According to PET-OMat-S (machine-learned potential), Cu3 In2 Sn2 in C2/m (remark: doubtful; without LO-TO splitting) has a top zone-centre optical mode of 185 cm⁻¹. At the r2SCAN+D4 level, Al1 Bi1 O3 in R3̄ (+2.4% biaxial strain in the (0001) plane, other dimensions held) (remark: without LO-TO splitting) shows a top zone-centre optical mode of 716 cm⁻¹. At the DFT (r2SCAN) level, Ge1 Si1 in Cm shows a volume per atom of 21.4 Å3/atom. According to DFT-PBE, Co6 Ta1 Ti1 in P4/mmm has a net spin moment of 0.53 μB per atom. At the PET-OMat-S (machine-learned potential) level, Co7 Ni1 in Pmm2 shows a lowest ω_opt(Γ) (< 0 if imaginary) of 135.8 cm⁻¹. At the rVV10 level, GeSb₂Te₄ (GST-124) in R3̄m shows a computed bandgap of 0.00 eV. At the GFN1-xTB (tight binding) level, InN (indium(III) nitride) in F4̄3m (-4.5% biaxial strain in the (001) plane) shows an E_strained − E_unstrained of 23.97 meV per atom and a mean biaxial stress (tension positive) of -4.950 GPa. According to hybrid DFT (HSE06), Mo1 O6 W1 in P2₁/m has a computed bandgap of 2.18 eV. At the PET-OMat-S (machine-learned potential) level, Co2 Ge1 Ni2 Si1 in P6̄m2 shows a volume per atom of 11.3 Å3/atom. According to HSE06@PBE, corundum (aluminium oxide) (-3.6% biaxial strain in the (0001) plane, other dimensions held) has a computed bandgap of 8.68 eV. Experiment gives unstrained Al2O3 (R-3c) a band gap of 8.8 eV. At the PET-OMAD-S (machine-learned potential) level, Ge1 Si3 Ta1 Ti1 in C2 shows a volume per atom of 14.5 Å3/atom. According to DFT (r2SCAN), C2 Si1 Sn1 in P3m1 has a stiffness matrix element C13 of 58.26 GPa, a stiffness matrix element C33 of 436.5 GPa, a stiffness matrix element C44 of 99.80 GPa, a Poisson's ratio (Voigt–Reuss–Hill average) of 0.208, a calculated Vickers hardness (empirical relation) of 18.87 GPa and a polycrystalline longitudinal elastic wave velocity vl of 7.918 km/s. According to DFT-PBEsol, N2 Ti1 V1 in P3̄m1 has a Fermi velocity averaged over the Fermi surface of 2.600 10⁵ m/s, a near-EF spin polarization of 1.88 % and a maximum local spin moment of 0.178 μB. According to SevenNet-l3i5 (machine-learned potential), La1 Nb1 O3 in Pm3̄m has a lowest ω_opt(Γ) (< 0 if imaginary) of -61.67 cm⁻¹. At the SevenNet-l3i5 (machine-learned potential) level, C1 O6 Sn2 in C222 shows a volume per atom of 16.9 Å3/atom. At the CHGNet 0.3.0 (machine-learned potential) level, BaTiO₃ (barium titanium oxide) in Pm (+0.5% biaxial strain in the (001) plane) shows a volume per atom of 13.5 Å3/atom. Measurements on unstrained BaTiO3 (R3m) find a volume of 12.84 Å³/atom (diffraction).